Computed values

crystal  symmetry  case  functional  remark  result  measured
In2GaAs2Sb  P-3m1  -2.4% biaxial strain in the (0001) plane  PBE  -  mean in-plane stress (negative in compression) -1.669 GPa  -
HfTi4C2N3  No. 160  +1% biaxial strain parallel to (0001), zero out-of-plane strain  vdW-DF2  -  density of states N(E) averaged over approximately EF ± 0.2 eV 0.312 states/eV per atom  -
CuGaCl4  No. 10  -  PBE+D3(BJ)  -  lattice parameter a 5.745 Å; b 3.553 Å; c 6.197 Å; crystal density 3.611 g/cm³; ⟨dNN⟩ 2.397 Å; conventional unit-cell parameter β 90.16 deg  -
TiNbNi4Al2  No. 123  -  PET-OMat-S (machine-learned potential)  -  frequency of the lowest Γ-point optical mode (negative values denote imaginary frequencies) 63.52 cm^-1  -
Ge9Si  R3m  +1.5% biaxial strain in the (10-10) plane  PBE  -  theoretical bandgap 0.00 eV  -
cotunnite HfO2  Pnma  -1% biaxial strain in the (010) plane  PBE  -  static relative permittivity 26.6  unstrained HfO2 (phase not stated): static permittivity = 25 (bulk value)
Li2CoGeO4  P2/m  -  PBE  -  highest spin magnetic moment among all atomic sites 2.542 μ_B  -
GeBiSbS4  R3m  +1% biaxial strain in the (0001) plane  rev-vdW-DF2  -  theoretical bandgap 0.22 eV  -
hexagonal MoTe2  -  uniaxial strain ε = -1% along [11-20]  r2SCAN+rVV10  -  strain energy Es 1.055 meV per atom; σ (uniaxial, tension positive) -1.229 GPa  -
AlBAs2  No. 35  -  rev-vdW-DF2  -  E_form 0.40 eV per atom  -
B1 TiC  -  -  optB88-vdW  without LO-TO splitting  maximum zone-center phonon frequency (no LO-TO splitting) 508 cm^-1  -
ordered Mg0.5Cd0.5S  No. 156  -  PBE  -  frequency of the lowest Γ-point optical mode (negative values denote imaginary frequencies) 64.69 cm^-1; average high-frequency dielectric constant 4.896  -
NbRu2Al  Fm-3m  -  PW91  -  E_form -0.65 eV per atom  -
ordered Sn0.5Ge0.5  No. 186  +2.4% biaxial strain parallel to (11-20), zero out-of-plane strain  PBE  -  ⟨dNN⟩ 2.723 Å; shortest center-to-vertex distance in the Ge coordination polyhedron 2.723 Å; longest Ge–neighbour distance in the first coordination sphere 2.754 Å  -
CdSeO3  No. 62  +2.4% biaxial strain parallel to (010)  PET-OMAD-S (machine-learned potential)  -  average volume per atom 13.7 Å3/atom  unstrained CdSeO3 (Pnma): volume = 13.43 Å³/atom (298 K, diffraction)
cubic perovskite KCdF3  -  at a pressure of 3 GPa  GW (G₀W₀@PBE)  -  theoretical smallest direct gap 8.284 eV  -